First-principles data

With HSE06+D3, we obtain for KAsSe₂ in Cc a calculated Eg^dir of 2.38 eV. In experiments on HoVO4 (I41/amd), a = 7.06, c = 6.25 Å (diffraction). Calculations on zircon-type holmium orthovanadate with BLYP yield a unit cell dimension a of 7.225 Å and a lattice constant c of 6.355 Å. As measured, CaTiO3 (Pnma) has a volume of 11.18 Å³/atom (diffraction). With DFT (r2SCAN), we obtain for cubic calcium titanium oxide a volume per atom of 11.4 Å³/atom. With DFT-PBE, we obtain for CaTe₂O₅ in P2₁/c a unit cell dimension a of 9.673 Å, a unit cell dimension b of 5.878 Å, a lattice constant c of 11.195 Å and an angle β between lattice vectors a and c of 114.08 deg. Experiment gives KTaO3 (Pm-3m) a formation enthalpy of -1408 kJ/mol (perovskite, powder, calorimetry). Calculations on KTaO3 in Pm-3m with r²SCAN+rVV10 yield a formation enthalpy of -2.98 eV per atom. With DFT-PBE, we obtain for AgPd(IO3)3 in P-1 (remark: it relaxed far from the starting structure) a formation enthalpy of -0.28 eV per atom. Experiment gives Na2O (Fm-3m) a cohesive energy of 3.03 eV per atom (heats of formation). With RPA, we obtain for antifluorite disodium oxide (r2SCAN-optimized structure) a cohesive energy (Ec) of 2.92 eV per atom. Calculations on FeLa₄Sb₂S₁₀ in Pbcm with r²SCANh (remark: in its own antiferromagnetic order) yield a net magnetization of 0.00 μ_B/atom. With DFT-PBEsol, we obtain for wurtz-stannite copper zinc silicon sulfide a formation enthalpy of -0.59 eV per atom. Calculations on Be4Si2O7(OH)2 in Cmc21 with PBE0 yield an elastic modulus C33 of 237 GPa, an elastic modulus C44 of 94.1 GPa and an elastic modulus C66 of 65.4 GPa. In experiments on ThSi2 (P6/mmm), a = 3.985, c = 4.22 Å (diffraction). With DFT (r2SCAN), we obtain for AlB2-type thorium disilicide a unit cell dimension a of 4.113 Å and a lattice constant c of 4.182 Å. With hybrid DFT (HSE06), we obtain for Bi2I4O13 in P212121 a calculated bandgap of 4.64 eV.